Computed values

orthorhombic Ta₂O₅ (tantalum(V) oxide) [Pmmn], -1.6% (100) biaxial strain by DFT-LDA -> calculated electronic band gap 2.03 eV; vs observed: unstrained Ta2O5 (Amm2): band gap = 4.0 eV (powder, diffuse reflectance)
cubic WMo₂Mn intermetallic [F4̄3m] by HSE06 hybrid DFT -> calculated electronic band gap 0.00 eV
orthorhombic NaLi₅H₄At₂ [C222] by r2SCAN meta-GGA -> calculated electronic band gap 3.65 eV
Li2Zn3 [P-3m1] by SOGGA -> calculated electronic band gap 0.00 eV
orthorhombic CaO₂ (calcium peroxide) [Immm], -1.5% (100) biaxial strain by DSH -> calculated electronic band gap 6.37 eV
tetragonal KAlSiO₄ [I4̄] by HSE06 hybrid DFT -> calculated electronic band gap 6.38 eV
monoclinic HfSe₂ (hafnium diselenide) [P2₁/c] by DFT-LDA -> calculated electronic band gap 0.26 eV; vs observed: HfSe2 (phase not stated): band gap = 1.13 eV (single crystal, 298 K, indirect, E perpendicular to c, optical transmission)
zinc-blende ZnSe [F4̄3m], +1.5% [110] uniaxial strain by DD-RSH-CAM -> calculated electronic band gap 2.91 eV; vs observed: unstrained ZnSe (cubic, F-43m): band gap = 2.8 eV
monoclinic Ba₂MgIn₃ intermetallic [Cm], +1.5% (001) biaxial strain by DFT (PBEsol) -> calculated electronic band gap 0.00 eV
cubic NbRu₂Ge (niobium ruthenium germanide) [Fm3̄m], using the HfRu₂Ge cell parameters by HSE06 hybrid DFT -> calculated electronic band gap 0.00 eV
trigonal HfTaSi₂C₄ [P3m1] by HSE06 hybrid DFT -> calculated electronic band gap 0.00 eV
rhombohedral CaIn₂TiO₆ (calcium indium titanium oxide) [R3] by r2SCAN meta-GGA -> calculated electronic band gap 3.37 eV
cubic ZnPd₂Cu intermetallic [Fm3̄m], -1.6% (110) biaxial strain by r2SCAN+SOC -> calculated electronic band gap 0.00 eV
monoclinic CsKBe₂Br₆ (cesium potassium beryllium bromide) [Cm] by evGW0@PBEsol -> calculated electronic band gap 6.94 eV
monoclinic AuGeAs₂ [C2/m] by HISS+SOC -> calculated electronic band gap 0.00 eV
tetragonal LaAuInGe₂ (lanthanum gold indium germanide) [I4̄m2], using the LaAuAgGe₂ cell parameters by HSE06 hybrid DFT -> calculated electronic band gap 0.00 eV
tetragonal Cs₂SbO₃F [I4mm] by HSE06 hybrid DFT -> calculated electronic band gap 2.23 eV
W3Co [Pm-3n] by PBEsol+DMFT -> calculated electronic band gap 0.00 eV
monoclinic PbGe₃O₈ [P2/m], using the SnGe₃O₈ cell parameters by r2SCAN+rVV10 -> calculated electronic band gap 1.46 eV
rhombohedral MgZnSSe [R3m], (101̄0) plane strained biaxially by +3%, remaining dimensions unchanged by HSEsol -> calculated electronic band gap 2.30 eV
tetragonal Pt₄NiPd₃Si₄ (platinum nickel palladium silicide) [I4̄2m] by WC -> calculated electronic band gap 0.00 eV
orthorhombic ScV₃O₄Cl₄ [Fmm2] by HSE06+D3(BJ) -> calculated electronic band gap 2.46 eV
tetragonal TaSn₂ intermetallic [I4/mcm] by r2SCAN+SOC -> calculated electronic band gap 0.00 eV
SbInO3 [Pna21] by RS-DDH -> calculated electronic band gap 3.95 eV
trigonal Sr₃Ti₂PbO₉ (strontium titanium lead oxide) [P3̄m1] by HSE06 hybrid DFT -> calculated electronic band gap 3.96 eV
trigonal Cd₃Mg₃S₂Se₄ [P3̄m1] by DFT (PBEsol) -> calculated electronic band gap 0.47 eV
trigonal ordered Ga₀.₆₂₅In₀.₃₇₅Sb [P3m1] by HSE06 hybrid DFT -> calculated electronic band gap 0.18 eV
tetragonal NbPO₅ (niobium oxide phosphate) [P4/nmm] by HSE06 hybrid DFT -> calculated electronic band gap 4.89 eV
HfRhP [P-62m], on the lattice of TaRhP by DFT-LDA -> calculated electronic band gap 0.00 eV
Tl2CdPbBr6 [R3] by DD-PBE0 -> calculated electronic band gap 3.71 eV
tetragonal InAuCu₂Sn₈ intermetallic [I4/mmm] by N12 -> calculated electronic band gap 0.00 eV
MgSe [P42/mnm] by r2SCAN0 -> calculated electronic band gap 4.67 eV; vs observed: MgSe (zincblende, F-43m): band gap = 4.0 eV